Calculated properties

MoW (Imma) by PBEsol -> D(E) averaged from about 0.2 eV below to about 0.2 eV above EF 0.537 states/eV per atom, average band velocity magnitude at EF 7.158 10⁵ m/s
SiAsCl (Ima2) by PBE+D2 -> average electron effective mass 0.62 m0
Sr2AlTaO6 (P4/mmm), +1.2% shear strain between [001] and [100] by revPBE (remark: doubtful) -> reciprocal of the direction-averaged inverse hole effective mass 1.289 m0
HfGeTi2O8 (Pmm2), shear strain of +2.25% between the [010] and [001] directions by PBE+D3(BJ) -> computed minimum direct band gap 2.296 eV
MoNbO5 (I4mm) by CHGNet 0.3.0 (machine-learned potential) (remark: without LO-TO splitting) -> highest phonon wavenumber at q = 0 (without LO–TO splitting) 887 1/cm
WSiC2 (Pmn21), +2.25% biaxial strain in the (010) plane, other dimensions held by PBEsol -> mean nearest-neighbour distance 1.941 Å, shortest bond length from C to its first coordination sphere 1.912 Å, d_max from C to its first coordination shell 2.123 Å
Ta2V3CN4 (Cm) by r²SCAN+rVV10 -> D(E) averaged from about 0.2 eV below to about 0.2 eV above EF 0.437 states/eV per atom
KLaZrTiO6 (P2/m), at 1.5 GPa by r²SCAN -> V/N 13 A^3/atom
Nb2SrC2 (P2/m), (010) biaxial strain, ε∥ = +2%, ε⊥ = 0 by LDA -> D(E) averaged from about 0.2 eV below to about 0.2 eV above EF 0.619 states/eV per atom
Ga4SbAs2P (P-42m), (001) biaxial strain, ε∥ = +3%, ε⊥ = 0 by LAK -> computed energy band gap 0.3 eV
Cu2MnSn (Cmcm) by PBEsol -> net spin moment 0.8 μB per atom; vs measured: Cu2MnSn (Heusler, Fm-3m): saturation moment per atom = 1.03 μB (0 K)
SnLi2TeO6 (R3) by revTPSS -> reciprocal of the direction-averaged inverse hole effective mass 2.414 m0
NiRuSi4 (R-3m) by AM05 -> D(E) averaged from about 0.2 eV below to about 0.2 eV above EF 0.345 states/eV per atom
CuIr (P-6m2) by PBE -> formation energy 0.1 eV atom⁻¹
MgCd3Te4 (Amm2) by r²SCAN -> average electron effective mass 0.12 m0
NbTiSi2 (Immm), (001) biaxial strain, ε∥ = +1%, ε⊥ = 0 by optB86b-vdW -> computed energy band gap 0.0 eV
V5B2Si (I4/mcm), (001) biaxial strain, ε∥ = +2%, ε⊥ = 0 by TPSS -> D(E) averaged from about 0.4 eV below to about 0.4 eV above EF 0.502 states/eV per atom
SnO, sheet by LDA (remark: doubtful: it relaxed to a cell whose proportions differ from the given one's by over 8%; without LO-TO splitting) -> highest phonon wavenumber at q = 0 (without LO–TO splitting) 586 1/cm
beta-NaS, (0001) in-plane biaxial strain of +0.5% by PBEsol -> E_strain 0.083 meV atom⁻¹, ⟨σ∥⟩ (tension positive) 0.371 GPa
Mo3NbS7Se (Pm), (001) in-plane biaxial strain of +3% by GFN1-xTB (tight binding) (remark: doubtful: it relaxed to a cell whose proportions differ from the given one's by over 8%) -> D(E) averaged from about 0.4 eV below to about 0.4 eV above EF 0.462 states/eV per atom, E_strain 16.25 meV atom⁻¹, ⟨σ∥⟩ (tension positive) 4.538 GPa
Ti2ZrBa3O9 (Cmmm), uniaxial [100] strain of -1.6% by PBE -> E_strain 2.988 meV atom⁻¹, σ (uniaxial, tension positive) -4.184 GPa
monoclinic ZrO2 by PBEsol (remark: doubtful) -> reciprocal of the direction-averaged inverse hole effective mass 2.700 m0
HfPt (P4/mmm) by LDA -> computed energy band gap 0.0 eV
cubic BaFeO3 (Pm-3m) by PW91 -> D(E) averaged from about 0.2 eV below to about 0.2 eV above EF 0.230 states/eV per atom, DOS spin polarization near EF -23.42 %, maximum site-projected spin moment 2.803 μB
Sr2GeVO6 (P-3m1) by r²SCAN+rVV10 -> net spin moment 0.1 μB per atom
MoW3S8 (P-6m2) by rev-vdW-DF2 -> V/N 18 A^3/atom
Sn2Pd2CuAg3 (Pm) by PET-OMat-S (machine-learned potential) (remark: without LO-TO splitting) -> highest phonon wavenumber at q = 0 (without LO–TO splitting) 171 1/cm
γ-TiCu (P4/nmm) by PET-OMat-S (machine-learned potential) -> V/N 14 A^3/atom; vs measured: volume = 14.22 Å³/atom (diffraction)
GaAl5As6 (Cm) by HSE06@PBE -> computed energy band gap 2.1 eV
Al2NP (R3m), (11-20) in-plane biaxial strain of +2% by PBEsol -> unit cell dimension a 3.484 Å, lattice parameter c 17.79 Å, crystallographic density Dx 2.683 g cm⁻³, mean nearest-neighbour distance 2.038 Å, shortest bond length from Al to its first coordination sphere 1.919 Å, d_max from Al to its first coordination shell 2.108 Å
AlIn3N4 (Pm), uniaxial [100] strain of +2% by GFN1-xTB (tight binding) -> E_strain 2.190 meV atom⁻¹, σ (uniaxial, tension positive) 2.205 GPa
PtRb2Cl4 (P4/mmm) by HSE06@PBE -> computed energy band gap 3.5 eV